crystal  space group  system  method  atomic volume [Å3/atom]  experimental value
CuBiBr2I2  P2/m, #10  at a pressure of 1.5 GPa  PBE+D3(BJ)  29.9  -
zinc-blende ZnS  F-43m, #216  uniaxial strain ε = +0.5% along [110]  DFT (PBE)  20.2  unstrained ZnS (F-43m): volume = 19.09 Å³/atom (diffraction)
B2 MgLa  Pm-3m  -  AM05  30.2  volume = 31.05 Å³/atom (diffraction)
PtIn2  Fm-3m  -  DFT (PBE)  22.5  volume = 21.48 Å³/atom (diffraction)